Computed values

CuGaI4 (I-4), +1.5% biaxial strain in the (001) plane | PBEsol | volume: 36 Å³/atom; vs expt.: unstrained CuGaI4 (I-4): volume 35.91 Å³/atom (diffraction)